DFT results

compound, space group, case, theory, calculated energy band gap [eV], measured
hexagonal SrGa₅, "P6/mmm, hexagonal", "(101̄0) surface, t_film = 11.8 Å", HSE06, 0.0, -
tetragonal ordered Cd₀.₆Zn₀.₄Te, "I4̄m2, tetragonal", -, HISS, 2.0, "Cd0.6Zn0.4Te (alloy, F-43m): band gap = 1.84 eV (film, 4.5 K, exciton photoluminescence plus binding energy)"
tetragonal Ru₂RhAl₃, "P4/mmm, tetragonal", "(110) surface, t_film = 8.4 Å", r2SCAN+D3(BJ), 0.0, -
rhombohedral HgGeO₃, "R3̄c, rhombohedral", -, SCAN, 0.5, -